Computed values

Q: What does DFT-r2SCAN give for chalcopyrite BeSiN2?
A: The volume per atom is 8.3 A^3/atom.
As measured, BeSiN2 (Pna21) has a volume of 8.36 Å³/atom (diffraction).

Task: estimate the DFT-r2SCAN result for Ca2SeF2 (P-3m1).
Answer: volume per atom 18.4 A^3/atom

Q: What does DFT-PBEsol give for PbGe3Si (Imm2, no. 44)?
A: The volume per atom is 25.3 A^3/atom.

Task: estimate the MACE-MPA-0 (machine-learned potential) result for Ni3In2Sn (P6/mmm).
Answer: volume per atom 17.5 A^3/atom

Task: estimate the PET-MAD-S 1.6 (machine-learned potential) result for Si3P4 (Fd-3m).
Answer: volume per atom 17.0 A^3/atom

Task: estimate the DFT (LDA) result for ordered PtSi0.75Ge1.25 (P-43m, no. 215).
Answer: volume per atom 16.9 A^3/atom

Task: estimate the DFT-PBEsol result for LaScGa2 (P4/mmm, no. 123).
Answer: volume per atom 21.6 A^3/atom

Task: estimate the DFT-HSE06 result for YSF (Pnma, no. 62).
Answer: volume per atom 19.3 A^3/atom
As measured, YSF (P63/mmc) has a volume of 19.88 Å³/atom (diffraction).

Q: What does DFT-r2SCAN give for Li3AlP2 (Ibam, no. 72)?
A: The volume per atom is 16.4 A^3/atom.

Q: What does DFT-r2SCAN give for ordered Mg0.75Zn1.25Ge (P-43m, no. 215)?
A: The volume per atom is 18.8 A^3/atom.

Task: estimate the r²SCAN+SOC result for ZrTiZn2Cu2In2 (P-4m2).
Answer: volume per atom 16.4 A^3/atom

Task: estimate the GFN1-xTB (tight binding) result for ordered Sn0.25Si0.25Ge0.5 (P3m1, no. 156).
Answer: volume per atom 25.5 A^3/atom

Q: What does DFT-r2SCAN give for ordered CdS0.4Se0.6 (R-3m, no. 166)?
A: The volume per atom is 21.9 A^3/atom.

Task: estimate the rev-vdW-DF2 result for Zr6InZn (Pm-3, no. 200).
Answer: volume per atom 21.2 A^3/atom

Q: What does optB88-vdW give for ordered Cd0.5Hg0.5O (P4/mmm, no. 123)?
A: The volume per atom is 14.2 A^3/atom.
Measurements on Cd0.5Hg0.5O (C2/m) find a volume of 15.04 Å³/atom (diffraction).

Task: estimate the vdW-DF-cx result for Heusler Cu2ZnAl.
Answer: volume per atom 12.6 A^3/atom

Task: estimate the DFT-PBEsol result for beta-ZnMoO4 (+3% [001] uniaxial strain).
Answer: volume per atom 10.9 A^3/atom
Measurements on unstrained ZnMoO4 (P-1) find a volume of 14.27 Å³/atom (diffraction).

Task: estimate the r²SCAN+rVV10 result for NbTa7 (P4/mmm).
Answer: volume per atom 17.9 A^3/atom

Task: estimate the DFT-HSE06 result for Cu5Ag3 (Amm2, no. 38).
Answer: volume per atom 14.3 A^3/atom

Q: What does DFT-PBEsol give for AgCNS (Pnnm, no. 58) (+1.5% isotropic strain within the (001) plane)?
A: The volume per atom is 20.1 A^3/atom.
Measurements on unstrained AgCNS (Pnnm) find a volume of 20.16 Å³/atom (diffraction).

Task: estimate the BEEF-vdW result for RuNiSn4 (R-3m).
Answer: volume per atom 21.7 A^3/atom

Q: What does DFT-r2SCAN give for Cs2SiGeH6 (Pm, no. 6)?
A: The volume per atom is 21.6 A^3/atom.

Task: estimate the DFT-HSE06 result for BaNiSn3 (I4mm, no. 107) (-2% isotropic strain within the (001) plane).
Answer: volume per atom 24.7 A^3/atom

Q: What does DFT-r2SCAN give for ZnIn2SnN4 (I-42m, no. 121)?
A: The volume per atom is 14.5 A^3/atom.